{"formula": "Al₃Au", "sg": "Pm3̄m, no. 221", "xc": "DFT-LDA", "mean density of states in a window of roughly ±0.2 eV centred on EF [states/eV per atom]": 0.355, "Fermi velocity averaged over the Fermi surface [10⁵ m/s]": 12.59}
{"formula": "HfSnO4", "sg": "Cmmm", "case": "-2.4% uniaxial strain along [100]", "xc": "optB88-vdW", "energy relative to the unstrained structure [meV/atom]": 7.508, "uniaxial stress σ (positive in tension) [GPa]": -8.051}
{"formula": "MgIn", "sg": "P6̄m2, no. 187", "xc": "PBEsol+SOC", "theoretical band gap [eV]": 0.00}
{"formula": "defect chalcopyrite CdAl₂S₄", "case": "under biaxial strain of +1.2% in the (110) plane", "xc": "PET-MAD-S 1.6 (machine-learned potential)", "energy relative to the unstrained structure [meV/atom]": 1.885, "⟨σ∥⟩ (tension positive) [GPa]": 1.066}
{"formula": "HfZrCN", "sg": "P4/mmm, no. 123", "case": "external pressure of 1.5 GPa", "xc": "DFT (PBE)", "theoretical band gap [eV]": 0.00}
{"formula": "Pb₂HgH₆", "sg": "I4/mmm, no. 139", "xc": "HSE06 hybrid DFT", "theoretical band gap [eV]": 0.00}
{"formula": "ScInAlN3", "sg": "P3m1", "xc": "DFT (PBE)", "theoretical band gap [eV]": 1.66}
{"formula": "NaInS₂", "sg": "R3̄m, no. 166", "case": "under biaxial strain of +3% in the (0001) plane", "xc": "HSE06@PBE", "theoretical band gap [eV]": 2.74, "measured": "unstrained NaInS2 (R-3m): band gap = 2.3 eV"}
{"formula": "ordered In₀.₅Ga₀.₅N", "sg": "Pna2₁, no. 33", "xc": "DFT (PBE)", "atomic volume [Å³ per atom]": 13.8}
{"formula": "WZ InP", "xc": "B3PW91", "theoretical band gap [eV]": 1.79, "measured": "InP (P63mc): band gap = 1.42 eV (nanostructure, 300 K, photoluminescence)"}
{"formula": "Ag3Zn3Sn2", "sg": "Pm", "xc": "MACE-MPA-0 (machine-learned potential)", "enthalpy of formation [eV atom⁻¹]": 0.03}
{"formula": "MgCd₂Zn₃O₆", "sg": "P3m1, no. 156", "xc": "DFT (PBE)", "atomic volume [Å³ per atom]": 13.8}
{"formula": "RuNiGe₂", "sg": "P2₁, no. 4", "case": "under biaxial strain of +3% in the (010) plane", "xc": "DFT (PBE)", "longest center-to-vertex distance in the Ru coordination polyhedron [angstrom]": 3.041, "strain along the (010) plane normal [%]": -2.775}
{"formula": "MnFeNi2", "sg": "Pmmm", "case": "-3.6% uniaxial strain along [001]", "xc": "MEAM (force field)", "energy relative to the unstrained structure [meV/atom]": 10.41, "uniaxial stress σ (positive in tension) [GPa]": -8.447}
{"formula": "GeBi3SbTe7", "sg": "P3m1", "case": "-0.75% biaxial strain in the (0001) plane", "xc": "DFT-LDA", "average electron effective mass [m_0]": 0.11}
{"formula": "Hf₂ZrS₂Se₄", "case": "sheet, uniaxial ΔL/L0 = +2.25% along the in-plane direction orthogonal to a shortest lattice vector", "xc": "CHGNet 0.3.0 (machine-learned potential)", "energy relative to the unstrained structure [meV/atom]": 1.595, "in-plane uniaxial stress (+ tensile, − compressive) [N/m]": 0.526}